Task: estimate the LDA result for Ni2Pt3CoSi3 (space group P3m1) (remark: doubtful: it includes the strain energy of another functional's geometry).
Answer: ΔH_f -0.35 eV per atom

Q: What does PBEsol give for TiSiC2 (space group P3m1) (-0.5% uniaxial strain along [0001])?
A: The average Poisson strain is 0.143 %.

Task: estimate the PBEsol result for Li2TaNbO6 (space group R-3) (+2% biaxial strain in the (0001) plane).
Answer: V/N 10.8 A^3/atom

Experimentally, unstrained ZnSe (cubic, F-43m) has an electron mass of 0.16 m_e.
Q: What does PBE give for zinc blende ZnSe (-2.4% uniaxial strain along [110])?
A: The CBM effective mass is 0.09 m0.

Task: estimate the PBEsol result for α-copper(I) tetrachloroaluminate (+3% shear strain between [001] and [110]).
Answer: harmonic mean of the directional hole effective masses 2.523 m0, energy relative to the unstrained structure 0.818 meV per atom and shear stress component 0.365 GPa

Q: What does SCAN give for CrNb3Hf3N7 (space group Cm) (+1.5% biaxial strain in the (010) plane)?
A: The V/N is 11.2 A^3/atom.

Task: estimate the PBEsol result for sinoite (disilicon dinitride oxide) (-1% uniaxial strain along [001]).
Answer: CBM effective mass 0.46 m0

Q: What does PBEsol give for a sheet of SnSe (-2% biaxial strain in its plane) (remark: doubtful: the k-points may have missed a band edge, or a crossing of bands)?
A: The valence band maximum below the vacuum level is 3.98 eV.

Q: What does PBEsol give for MoSiC2 (space group R3m)?
A: The density of states within about 0.2 eV of the Fermi energy is 0.394 states/eV per atom, the avg. Fermi velocity v_F is 3.127 10⁵ m/s, the isotropically averaged Drude plasma energy is 3.124 eV, the unscreened plasma energy in the basal plane is 3.437 eV, the Drude plasma energy ħω_p along the c axis is 2.379 eV and the orientation-averaged ρλ product is 18.91 10⁻¹⁶ Ω m².

Task: estimate the r²SCAN result for SrCaTi2O6 (space group P4/mmm) (on the lattice of BaCaTi2O6).
Answer: average nearest-neighbour interatomic distance 2.125 Å and average of the 12 shortest interatomic distances from the Sr site 2.787 Å

When unstrained Fe0.5Ni0.5 (alloy, Fm-3m) is measured, the saturation moment per atom is 1.69 μB (experimental value quoted from Swartzendruber et al.).
Q: What does PBE give for tetrataenite (FeNi) (+1.5% biaxial strain in the (100) plane)?
A: The net magnetization is 1.59 μB/atom.

Q: What does LDA give for M-yttrium tantalate (space group C2/c) (remark: doubtful: it includes the strain energy of another functional's geometry)?
A: The E − E(P-4m2) is -186.6 meV per atom.

In experiments on unstrained ZnS (6H, P63mc), the band gap is 3.84 eV.
Q: What does GLLB-SC give for 6H-zinc sulphide (space group P6_3mc) (+1.6% biaxial strain in the (0001) plane, other dimensions held)?
A: The calculated band-gap energy is 3.55 eV.

Q: What does PBE give for ZrHf3S8 (space group P-4m2)?
A: The V/N is 20.5 A^3/atom.

Task: estimate the HSE06@PBE result for Ge3Si3N8 (space group R3) (+0.8% biaxial strain in the (0001) plane).
Answer: calculated E_g^dir 4.616 eV

Task: estimate the r²SCAN result for MoWHf2N4 (space group C2/m) (+1.2% uniaxial strain along [010]).
Answer: density of states within about 0.2 eV of the Fermi energy 0.247 states/eV per atom, energy relative to the unstrained structure 2.044 meV per atom and uniaxial stress (tension positive) 4.801 GPa

Q: What does PBE give for TaNbAsBi (space group Imm2)?
A: The ΔH_f is -0.07 eV per atom.

Task: estimate the revTPSS result for TiVCN (space group R3m).
Answer: V/N 9.3 A^3/atom

Task: estimate the HSE06@PBE result for ZnMg5O6 (space group C2/m).
Answer: calculated band-gap energy 5.28 eV

Q: What does PBE give for NbTaCN (space group Cm) (+2.4% uniaxial strain along [100])?
A: The V/N is 11.4 A^3/atom.

Task: estimate the PBEsol result for HfGeW2O10 (space group Pmm2).
Answer: cell length a 3.735 Å, cell length b 7.373 Å, lattice constant c 6.373 Å, density 7.369 g/cm^3 and average nearest-neighbour interatomic distance 1.849 Å

Q: What does SCAN give for Al2TiLa3O9 (space group P4/mmm)?
A: The calculated band-gap energy is 0.00 eV.

Q: What does r²SCAN give for W3Nb2TaC5 (space group Cm)?
A: The minimum first-shell coordination distance d_min of C is 2.061 Å and the distance from carbon to the furthest atom in its first coordination sphere is 2.267 Å.

Task: estimate the rVV10 result for NbPtS2Se2 (space group C2/m).
Answer: V/N 22.1 A^3/atom